Computed values

evGW@r2SCAN run on tetragonal MgAg2SnS4 (P-42m, No. 111) finished: calculated VBM–CBM gap = 1.99 eV
HSE06+D3 run on triclinic C6H8O4 (P-1, No. 2) finished: mean atomic volume = 9.1 A^3/atom; vs measured: volume 9.30 Å³/atom (150 K, diffraction)
PET-OMat-S (machine-learned potential) run on Ta11Cr (Cmmm), +1.6% biaxial strain in the (100) plane finished: mean atomic volume = 17.9 A^3/atom
SevenNet-l3i5+D3(BJ) (machine-learned potential) run on monoclinic Mg2Cd8S6TeSe3 (Pm, No. 6) finished: mean atomic volume = 26.6 A^3/atom
DFT-PBEsol run on Ru9O10 (P-1) finished: DOS near EF (about ±0.4 eV) = 0.755 states/eV per atom, G_VRH = 57.47 GPa, isotropic Young's modulus in the Voigt–Reuss–Hill (VRH) scheme = 157.6 GPa, Poisson's ratio (Hill) = 0.371, longitudinal acoustic velocity (polycrystalline average) = 5.684 km s⁻¹, S-wave velocity of the polycrystalline material = 2.577 km s⁻¹
DFT-r2SCAN run on CdHgSSe (P3m1) finished: wavenumber of the lowest-lying optical phonon at the Brillouin zone centre (negative if imaginary) = 26.86 cm^-1
DFT-HSE06 run on PbHg3SSe3 (P3m1) finished: mean atomic volume = 30.9 A^3/atom
DFT-r2SCAN run on B2NSb, nanosheet finished: wavenumber of the lowest-lying optical phonon at the Brillouin zone centre (negative if imaginary) = 123.4 cm^-1